Calculated properties

GGA-PBEsol run on MgSiO3 (No. 8) finished: orientationally averaged electronic relative permittivity εr,∞ = 3.275, long-wavelength index of refraction (isotropic average) = 1.810 [experiment: MgSiO3 (Pbca): electronic permittivity = 2.69 (along b, 60 K, polarised infrared reflectance); MgSiO3 (phase not stated): refractive index = 1.65 (at 589 nm)]
HLE16 run on TaScCa2O6 (No. 225) finished: orientationally averaged electronic relative permittivity εr,∞ = 4.420, long-wavelength index of refraction (isotropic average) = 2.102, optical birefringence (extraordinary minus ordinary) = 0.000
GGA-PBEsol run on HfZnO3 (No. 148) finished: orientationally averaged electronic relative permittivity εr,∞ = 4.694, long-wavelength index of refraction (isotropic average) = 2.167, optical birefringence (extraordinary minus ordinary) = -0.125
AK13 run on Sn2Mg2GeO8 (No. 5) finished: orientationally averaged electronic relative permittivity εr,∞ = 3.110, long-wavelength index of refraction (isotropic average) = 1.764
GGA-PBEsol run on Lu3Te2SeH3 (R32) finished: orientationally averaged electronic relative permittivity εr,∞ = 11.16, long-wavelength index of refraction (isotropic average) = 3.341
N12 run on ordered Sc0.5In0.5N (No. 156) (remark: doubtful) finished: orientationally averaged electronic relative permittivity εr,∞ = 7.143, long-wavelength index of refraction (isotropic average) = 2.673
GGA-PBEsol run on ordered CdHgSi0.5Ge0.5Se4 (No. 5) (remark: doubtful) finished: orientationally averaged electronic relative permittivity εr,∞ = 9.482, long-wavelength index of refraction (isotropic average) = 3.079
GGA-PBEsol run on Ta3Ba4NaO12 (No. 229) finished: orientationally averaged electronic relative permittivity εr,∞ = 4.821, long-wavelength index of refraction (isotropic average) = 2.196, optical birefringence (extraordinary minus ordinary) = 0.000
HLE16 run on ordered In0.5Ga0.5S0.5Se0.5 (No. 31) finished: orientationally averaged electronic relative permittivity εr,∞ = 8.398, long-wavelength index of refraction (isotropic average) = 2.898
GGA-PBEsol run on AgCuLi10O8 (No. 12) (remark: doubtful) finished: orientationally averaged electronic relative permittivity εr,∞ = 4.605, long-wavelength index of refraction (isotropic average) = 2.146
GGA-PBEsol run on Ga2LaAg3O6 (No. 12) (remark: doubtful) finished: orientationally averaged electronic relative permittivity εr,∞ = 6.174, long-wavelength index of refraction (isotropic average) = 2.485
GGA-PBEsol run on ordered GaP0.2As0.8 (No. 44) (remark: doubtful) finished: orientationally averaged electronic relative permittivity εr,∞ = 13.78, long-wavelength index of refraction (isotropic average) = 3.712